Simulation summary

Compound, Space group, Method, Remark, Calculated E_gap [eV], measured
Al2OsMo, "P4mm, no. 99", GGA-PBE, -, 0.00, -
SrBeO4H4, "P2_1, no. 4", HSE, -, 6.68, -
LiBe2BO3F2, "C2, no. 5", HSE, -, 8.65, -
ZrSiTe, "P4/nmm, no. 129", HSE06+D3, -, 0.00, -
CdCl2, "P-3m1, no. 164", HSEsol, -, 5.06, "CdCl2 (phase not stated): band gap = 6.7 eV (35 K, approximate, onset of interband transition above exciton peak, reflectance)"
SmCsS2, "R-3m, no. 166", r2SCAN+rVV10, 4f levels left out, 2.39, -
Ag3NaS2, "R-3m, no. 166", r²SCAN, -, 1.08, -
Sn2LuCsSe6, "P1, no. 1", HSEsol, -, 2.54, -
MoCrNa2S4, "R-3m, no. 166", r²SCAN, -, 0.81, -
RuO(PO4), C2/c, HSE, -, 1.88, -
Al2RaPo4, "Cccm, no. 66", r2SCAN+rVV10, -, 1.39, -
cubic ZrBaO3, -, HSE, -, 4.69, "band gap = 5.1 eV (powder, UV-vis diffuse reflectance)"
SiNH, Iba2, HSE, -, 6.47, -
K2WS4, Pnma, HSEsol, -, 2.57, -
Pd3Cu3Tl2O8, "C2/c, no. 15", HSE06+D3, -, 1.65, -
scheelite-type HfGeO4, -, HSE06+D3, -, 6.35, -
AgBr, C2/m, HSE, -, 2.48, AgBr (Fm-3m): band gap = 2.68 eV (indirect)
TiHfO4, "P2/c, no. 13", HSE, -, 4.48, "TiHfO4 (orthorhombic, Pbcn): optical gap = 3.42 eV (film, annealed, indirect allowed transition, XPS Hf:Ti 0.38:0.62, optical absorption)"
VBaO3, "Pm-3m, no. 221", r2SCAN+rVV10, -, 0.00, -
GaNaTe2, "I-42d, no. 122", DD-r2SCANH with spin-orbit coupling, -, 2.73, -
Ni12Mn2P7, "P-6, no. 174", r²SCAN, -, 0.00, -
SbSiI7, "P-3, no. 147", HSE, -, 2.81, -
tetragonal Rb2TeI6, -, r2SCAN+rVV10, -, 1.63, "optical gap = 1.46 eV (300 K, diffuse reflectance)"
FeAg2O3, "C2, no. 5", r²SCAN, -, 0.00, -
Tl2CsI2Cl, "I4/mmm, no. 139", HSE, -, 3.26, -
Mg3GeSe4, "I4/mmm, no. 139", HSE, -, 0.82, -
WCr3O8, "Immm, no. 71", r2SCAN+U, -, 0.00, -
Ru2FeTi, "Fm-3m, no. 225", GGA-PBE, -, 0.00, -
Cs2P3, "Fmmm, no. 69", LAK, -, 1.18, -
SnMgFr2Te4, "Fddd, no. 70", HSE, -, 1.99, -
InBr, "Cmcm, no. 63", an optimally tuned hybrid with spin-orbit coupling, -, 1.59, "band gap = 2.13 eV (an indirect exciton gap, at 2 K, by wavelength-modulated absorption, on a single crystal)"
Pd3O4, Pm-3n, r²SCAN, -, 0.00, -